Formula, Space group, Method, Atomic volume [Å³ per atom], measured
triclinic Li3Ge4Cl11, #2, r2SCAN+D4, 24.2, -
tetragonal Hf2Bi, #139, rev-vdW-DF2, 23.4, -
rhombohedral K2NaCu3P2, #166, DFT-r2SCAN, 22.3, -
monoclinic bismuth orthotantalate, #15, DFT-HSE06, 13.9, BiTaO4 (Pnna): volume = 13.72 Å³/atom (diffraction)
monoclinic BeSn2F6, #5, r2SCAN+rVV10, 15.1, -
tetragonal MgTeO4, #109, DFT-r2SCAN, 11.0, -
tetragonal Y2Ag, #140, r2SCAN+rVV10, 27.4, -
K3NbWO7, Cm, DFT-r2SCAN, 14.3, -
tetragonal ScRh2B2C, #139, DFT-r2SCAN, 11.7, -
MnSiP, C2/m, DFT-r2SCAN, 12.1, -
hexagonal InAlSiO4, #173, r2SCAN+rVV10, 14.8, -
ZrSiSe, P4/nmm, r2SCAN+rVV10, 18.6, volume = 18.30 Å³/atom (diffraction)
NaCaP, P4/nmm, r2SCAN+rVV10, 22.7, -
TlAlO2, Fd-3m, DFT-HSE06, 16.1, TlAlO2 (R-3m): volume = 14.90 Å³/atom (diffraction)
cubic LuPd3B, #221, DFT-r2SCAN, 15.4, volume = 13.68 Å³/atom (diffraction)
trigonal SiPCl, #164, r2SCAN+rVV10, 22.2, -